First-principles data

formula & symmetry & system & method & volume [Å³/atom] & observed \\
\hline
hexagonal tantalum germanide TaGe & P63/mmc & - & optB88-vdW & 22.1 & - \\
tetragonal barium gold oxide BaAu2O4 & I41/a & - & PBEsol & 15.4 & volume 15.14 Å³/atom (diffraction) \\
tetragonal sodium lanthanum zirconium oxide Na2La2Zr3O10 & I4/mmm & - & r2SCAN & 14.6 & - \\
rhombohedral lithium cobalt iron germanide LiCo3Fe3Ge4 & R3m & (11-20) plane strained biaxially by +0.5% & PBE & 12.7 & - \\
tetragonal europium niobium oxide EuNb2O6 & P4/mmm & under uniaxial strain of +2% in the [001] direction & PBEsol & 13.6 & - \\
orthorhombic B2NP & Amm2 & - & rVV10 & 12.8 & - \\
B2 nitinol & Pm-3m & - & PBE & 13.6 & TiNi (P21/m): volume 13.70 Å³/atom (diffraction) \\
trigonal copper zinc oxide CuZnO2 & P3m1 & - & PBEsol & 11.5 & - \\
tetragonal Sb2S2Te & I4/mmm & - & PBE & 25.9 & - \\
cubic intermetallic MnFePt6 & Fm-3m & - & PBE & 15.0 & - \\
hexagonal GaN (gallium nitride) & P63/mmc & 1.5 GPa & rev-vdW-DF2 & 14.9 & GaN (P63mc) at ambient pressure: volume 11.52 Å³/atom (diffraction) \\
hexagonal intermetallic PdNi3In2 & P-6m2 & (0001) plane strained biaxially by -1.5% & PET-OMat-S (machine-learned potential) & 16.2 & - \\
tetragonal tin zirconium hafnium oxide Sn2ZrHfO6 & P4/mmm & - & PBE & 14.4 & - \\
NbPBr & P-6m2 & -1.5% biaxial strain in the (0001) plane & PBE+D3(BJ) & 18.9 & - \\
NbN & Fm-3m & - & rVV10 & 11.1 & volume 10.52 Å³/atom (diffraction) \\
cubic intermetallic Zn3Ru2 & P4132 & - & PBEsol & 14.0 & - \\